* rock-salt rubidium fluoride [Fm-3m, cubic], pressure: 3 GPa: DFT-PBE ν_VRH 0.324, longitudinal wave velocity of the polycrystalline aggregate 3.862 km s⁻¹, transverse elastic wave velocity in the polycrystal 1.970 km s⁻¹, elastic Debye temperature θD 236.2 K; vs experiment: RbF (Fm-3m) at ambient pressure: Poisson's ratio = 0.276 (298.15 K); RbF (rock salt, Fm-3m) at ambient pressure: longitudinal speed of sound = 3.416 km/s (295 K, Hill average of single-crystal constants, ultrasonic pulse), transverse speed of sound = 1.828 km/s (295 K, Hill average of single-crystal constants, ultrasonic pulse); RbF (rocksalt, Fm-3m) at ambient pressure: Debye temperature = 222 K (from elastic constants, zero-temperature value from experimental elastic constants)
* W₃Ni [Pm-3m, cubic]: DFT-PBEsol ν_VRH 0.364, longitudinal wave velocity of the polycrystalline aggregate 4.837 km s⁻¹, transverse elastic wave velocity in the polycrystal 2.234 km s⁻¹, elastic Debye temperature θD 307.8 K
* antifluorite magnesium stannide, pressure: 1 GPa: DFT-PBEsol ν_VRH 0.243, longitudinal wave velocity of the polycrystalline aggregate 4.873 km s⁻¹, transverse elastic wave velocity in the polycrystal 2.838 km s⁻¹, elastic Debye temperature θD 320.6 K; vs experiment: Mg2Sn (Fm-3m) at ambient pressure: Debye temperature = 340 K (from elastic constants, from measured elastic constants)
* rock-salt lanthanum monoselenide: DFT-PBEsol ν_VRH 0.303, longitudinal wave velocity of the polycrystalline aggregate 4.349 km s⁻¹, transverse elastic wave velocity in the polycrystal 2.313 km s⁻¹, elastic Debye temperature θD 255.8 K; vs experiment: Debye temperature = 231 K (calorimetric, low-temperature specific heat)
* cubic barium fluoride [Fm-3m, cubic], pressure: 4 GPa: DFT-PBEsol ν_VRH 0.353, longitudinal wave velocity of the polycrystalline aggregate 4.671 km s⁻¹, transverse elastic wave velocity in the polycrystal 2.229 km s⁻¹, elastic Debye temperature θD 283.9 K; vs experiment: BaF2 (cubic, Fm-3m) at ambient pressure: Poisson's ratio = 0.31 (293 K, polycrystal average from single-crystal data), Debye temperature = 283 K; BaF2 (fluorite, Fm-3m) at ambient pressure: longitudinal speed of sound = 4.342 km/s (298 K, Hill average, pulse superposition), transverse speed of sound = 2.284 km/s (298 K, Hill average, pulse superposition)
* rock-salt lead telluride: DFT-PBEsol ν_VRH 0.249, longitudinal wave velocity of the polycrystalline aggregate 3.128 km s⁻¹, transverse elastic wave velocity in the polycrystal 1.809 km s⁻¹, elastic Debye temperature θD 185.8 K; vs experiment: Poisson's ratio = 0.27 (cubic, 293 K, polycrystal average from single-crystal data), longitudinal speed of sound = 2910 m/s (rock-salt, ultrasonic), transverse speed of sound = 1610 m/s (300 K, ultrasonic pulse-echo), Debye temperature = 135.9 K (diffraction, average of cation and anion sublattice values from atomic displacements, laboratory powder XRD)
* B3 beryllium selenide, pressure: 5 GPa: DFT-PBEsol ν_VRH 0.257, longitudinal wave velocity of the polycrystalline aggregate 6.191 km s⁻¹, transverse elastic wave velocity in the polycrystal 3.541 km s⁻¹, elastic Debye temperature θD 465.4 K
* AuCu3-type ScIn₃: PET-OMAD-S (machine-learned potential) ν_VRH 0.315, longitudinal wave velocity of the polycrystalline aggregate 3.657 km s⁻¹, transverse elastic wave velocity in the polycrystal 1.899 km s⁻¹, elastic Debye temperature θD 225.9 K